Simulation summary

PdBaO3 in P6_3mc, -1.2% axial strain in the [11-20] direction / HSE06 / theoretical smallest direct gap: 3.526 eV
Ge6SiO8 in F-43m, with the lattice vectors of Sn6SiO8 / r²SCAN / theoretical smallest direct gap: 3.273 eV
MgZnSSe in Pmm2 / LDA / theoretical smallest direct gap: 1.838 eV
PbAg2BeSe4 in I-4, with the lattice vectors of BeAg2GeSe4 / HISS+SOC / theoretical smallest direct gap: 1.281 eV
Zn2Ba3P4 in C2/m / HSE06 / theoretical smallest direct gap: 0.356 eV
AcNaSbH in P-6m2, +1% axial strain in the [0001] direction / DSH+SOC / theoretical smallest direct gap: 1.360 eV
Al5P2As2N in R3m / HSE06 / theoretical smallest direct gap: 0.670 eV / hole mass (harmonic mean over directions): 0.326 m_e
IrTaGe in F-43m, (110)-plane biaxial strain: +2.4%, cell clamped out of plane / mBJ / theoretical smallest direct gap: 1.648 eV
CdSrF4 in I4_1/a, with the lattice vectors of SrZnF4 / vdW-DF2 / theoretical smallest direct gap: 3.940 eV
boron monoselenide in R-3m, under 1.5 GPa / DD-RSH-CAM / theoretical smallest direct gap: 4.135 eV
ordered Mg0.5Hg0.5S in P-4m2, under 1 GPa / GW (G₀W₀@PBE) / theoretical smallest direct gap: 2.091 eV
ZrSiC2 in Pmn2_1, with the lattice vectors of TiSiC2 / HSE06 / theoretical smallest direct gap: 1.144 eV
cinnabar-type CdTe in P3121 / HISS / theoretical smallest direct gap: 1.368 eV; vs experiment: CdTe (F-43m): band gap = 1.51 eV (single crystal, 300 K, optical absorption)
Ge2C3 in C2/m, with the lattice vectors of Si2C3 / GFN1-xTB (tight binding) / theoretical smallest direct gap: 0.888 eV
InAl4P2Sb3 in R3m, at 4 GPa / rVV10 / theoretical smallest direct gap: 0.428 eV
Ca2Hf3O8 in C2/m, +2.25% shear strain between [100] and [010] / MS0 / theoretical smallest direct gap: 4.861 eV